Simulation summary

Compound & Symmetry & System & Theory & Remark & Result & measured \\
\hline
CaIrO4 & P21/c & (010) surface, 7.7 Å film & r²SCAN & doubtful & electron work function 5.23 eV & - \\
D022 Al3V & I4/mmm, No. 139 & Rh substituting for vanadium, 1 in every 9 substituted & HSE06 & - & electronic DOS in a window of about ±0.4 eV centered on the Fermi energy 0.146 states/eV per atom & - \\
PtNiGe & P4/nmm & - & r²SCAN & - & cell parameter a 3.644 Å; c-axis lattice parameter 6.140 Å; mass density 13.30 g/cm^3; mean nearest-neighbor separation 2.391 Å; average bond length from Ni to its 12 closest atoms 2.598 Å & - \\
rutile-type O2Si & - & - & HSE06@PBE & - & computed direct band gap 7.694 eV & optical gap = 8.75 eV (single crystal, 290 K, optical absorption threshold) \\
Cd4SeTe3 & Pc, No. 7 & - & r²SCAN & - & cell parameter a 7.872 Å; b lattice parameter 9.164 Å; c-axis lattice parameter 7.872 Å & - \\
RuPt2 & I4/mmm & - & r2SCAN+SOC & - & electronic DOS in a window of about ±0.2 eV centered on the Fermi energy 1.312 states/eV per atom; mean carrier speed at the Fermi energy 3.728 10⁵ m/s & - \\
V5W11 & P4/mmm, No. 123 & neutral W-site vacancy (site 3 of 4), 32-atom cell, W-rich growth conditions & r2SCAN+rVV10 & - & energy of formation 4.59 eV & - \\
In3PtSn2Sr3 & P31m, No. 157 & neutral Sn-site vacancy, 27-atom supercell, referenced to the pure elements & r²SCAN & doubtful & energy of formation 1.07 eV & - \\
CoCuF6 & C2/m & Cd substituting for Cu, 1 in 4 & r²SCAN & doubtful: it includes the strain energy of another functional's geometry & ΔE_sub -1.00 eV & - \\
vacancy-ordered double perovskite Br6Cs2Sn(111) slab & - & 6.2 Å thin film & LDA & - & E_vac − E_VBM 6.54 eV & - \\
La2Ni2PSb & P-6m2, No. 187 & - & r²SCAN & - & cell parameter a 4.206 Å; c-axis lattice parameter 8.447 Å & - \\
Bi3GaO6 & P2_1/c, No. 14 & S substituting for O (site 2 of 3), 1 in every 24 substituted & r²SCAN & doubtful: it includes the strain energy of another functional's geometry & ΔE_sub 1.71 eV & - \\
enargite-type Cu3PSe4 & - & - & vdW-DF2 & doubtful & computed maximum gap around the Fermi energy 0.431 eV & band gap = 1.4 eV (powder, 295 K, diffuse reflectance) \\
CaGa2Al & Pnma & - & HSE06 & doubtful: it includes the strain energy of another functional's geometry & E_f -0.42 eV per atom & - \\
ClSc & R-3m, No. 166 & free-standing 2D crystal, number of layers: 2 & r2SCAN+D3(BJ) & - & electron work function 4.43 eV & - \\
LiIr2AgO6 & R3 & neutral Ir vacancy (site 1 of 2), 40-atom cell & PBEsol & - & electronic DOS in a window of about ±0.4 eV centered on the Fermi energy 0.604 states/eV per atom & - \\
Fr2Se & Fm-3m, No. 225 & - & PET-MAD-S 1.6 (machine-learned potential) & - & VRH shear modulus G 4.79 GPa; aggregate Young's modulus Y (VRH) 12.47 GPa; elastic stiffness coefficient c11 24.81 GPa; elastic stiffness coefficient c12 3.43 GPa; elastic stiffness coefficient c44 2.60 GPa; Poisson's ratio (Hill) 0.303 & - \\
N4Nb3Zr(11-20) slab & P-6m2, No. 187 & 6.0 Å thin film & HSE06 & doubtful: it includes the strain energy of another functional's geometry & γ_surf 2.67 J m⁻² & - \\
AgIrLa2(11-20) slab & R-3m, No. 166 & 8.4 Å thin film & HISS & - & computed band gap Eg 0.00 eV & - \\
CsK2O2Rh & I4/mmm, No. 139 & neutral K-on-Cs antisite defect, 30-atom supercell, referenced to the pure elements & r2SCAN+D3(BJ)-ATM & - & energy of formation 0.13 eV & - \\
CaCu2Mg2 & I4/mmm, No. 139 & - & r²SCAN & - & electronic DOS in a window of about ±0.2 eV centered on the Fermi energy 0.449 states/eV per atom & - \\
MnSnSe4 & - & neutral Se vacancy (next to 1 Mn and 2 Sn) in a sheet, 36-atom cell & r²SCAN & doubtful & cell spin magnetic moment 18.44 μ_B & - \\
C2Ga2MoTa3 & P3m1, No. 156 & - & PBEsol & - & lowest zone-centre optic mode frequency (negative when imaginary) 67.66 cm^-1 & - \\
S5SeTe2Zr4 & Pm, No. 6 & - & HSE06+D3(BJ) & - & computed band gap Eg 0.37 eV & - \\